C2H8Cl2MnN4O2 (Iba2): calculated and measured properties

### Volume
| source | value | notes |
|---|---|---|
| r2SCAN+rVV10 | 10.54 Å³/atom | calculated |
| experiment | 11.13 Å³/atom | 295 K, diffraction |